Computed values

We ran rVV10 on PbCdS2 (Amm2) and found that its average volume per atom is 25 Å^3/atom.

When Y3ScO (Pm-3m) is calculated with r²SCAN, the average volume per atom is 23 Å^3/atom.

We ran SCAN+rVV10 on Ge3S5Se (Cm) and found that its average volume per atom is 20 Å^3/atom.

When BaCd3S4 (P4/mmm) (under 2 GPa pressure) is calculated with MACE-MPA-0 (machine-learned potential), the average volume per atom is 24 Å^3/atom.

When AgSbSe2S (Cmc21) is calculated with r²SCAN, the average volume per atom is 24 Å^3/atom.

When MgLaZn2Ge2 (P-3m1) is calculated with BLYP, the average volume per atom is 22 Å^3/atom.

We ran optPBE-vdW on dihafnium sulfide (P63/mmc) and found that its average volume per atom is 20 Å^3/atom.

When K2LiScI2Br4 (I4/m) (-0.75% equibiaxial strain in (110)) is calculated with r2SCAN+rVV10, the average volume per atom is 31 Å^3/atom.

When zirconium germanate (I41/a) (under 10 GPa pressure) is calculated with rigid-ion Morse (force field), the average volume per atom is 10 Å^3/atom. In experiments on ZrGeO4 (I41/a) at ambient pressure, the volume is 10.41 Å³/atom (diffraction).

We ran SevenNet-l3i5 (machine-learned potential) on NiAg2Cu3 (P2/m) and found that its average volume per atom is 14 Å^3/atom.

We ran MACE-MPA-0 (machine-learned potential) on Pd2InTi (P4/mmm) and found that its average volume per atom is 17 Å^3/atom.

When Y2GeCl2 (C2/m) is calculated with r2SCAN+D3(BJ), the average volume per atom is 26 Å^3/atom.

When Ag2GaAlO4 (I-4) is calculated with SevenNet-0 (machine-learned potential), the average volume per atom is 14 Å^3/atom.

We ran PET-OMAD-S (machine-learned potential) on Zr4Ta4AgAu3 (I4mm) and found that its average volume per atom is 19 Å^3/atom.

We ran LC-ωPBE on Ca2ScIO6 (R3) and found that its average volume per atom is 13 Å^3/atom.

When HfZr3C (Pm-3m) is calculated with LDA, the average volume per atom is 18 Å^3/atom.

When InAl2AsP2 (P3m1) is calculated with PBE0, the average volume per atom is 23 Å^3/atom.

We ran rVV10 on gallium(I) bromide (C2/m) and found that its average volume per atom is 32 Å^3/atom.

We ran HISS+SOC on Al3PSb2 (P3m1) and found that its average volume per atom is 26 Å^3/atom.

When Sr2Ca2SbBiO (I4mm) (+1% uniaxial deformation along [001]) is calculated with MS-PBEl, the average volume per atom is 29 Å^3/atom.

When niobium (Fd-3m) is calculated with r²SCAN, the average volume per atom is 19 Å^3/atom. In the lab, Nb (Im-3m) shows a volume of 18.56 Å³/atom (diffraction).

We ran GGA-PBEsol on NbCu3 (Pm-3m) and found that its average volume per atom is 13 Å^3/atom.

We ran r2SCAN+D3(BJ) on CaMgAu2Al (F222) and found that its average volume per atom is 21 Å^3/atom.

When MgPtCuGa (F-43m) is calculated with HSE12s, the average volume per atom is 15 Å^3/atom.

When LuHfSbO6 (P312) is calculated with GGA-PBEsol, the average volume per atom is 13 Å^3/atom.

We ran r2SCAN+D3(BJ)-ATM+SOC on Ta2NbSi (Ama2) and found that its average volume per atom is 16 Å^3/atom.

When La2CdSi2 (Immm) is calculated with r²SCAN, the average volume per atom is 25 Å^3/atom.

When mercury(II) cyanamide (P21/c) (+2.4% uniaxial deformation along [001]) is calculated with r2SCAN+rVV10, the average volume per atom is 15 Å^3/atom. In the lab, unstrained HgCN2 (P21/c) shows a volume of 15.25 Å³/atom (diffraction).

When LaMoN3 (Pmc21) (-0.8% uniaxial deformation along [010]) is calculated with GGA-PBEsol, the average volume per atom is 13 Å^3/atom.

We ran rev-vdW-DF2 on SnSTe (C2/m) (+1.6% equibiaxial strain in (100)) and found that its average volume per atom is 30 Å^3/atom.

When L12 Pt3Sn is calculated with SevenNet-0 (machine-learned potential), the average volume per atom is 17 Å^3/atom. Measurements on Pt3Sn (Pm-3m) find a volume of 16.00 Å³/atom (diffraction).

When CaAg3Ga2 (Cmmm) is calculated with GGA-PBEsol, the average volume per atom is 19 Å^3/atom.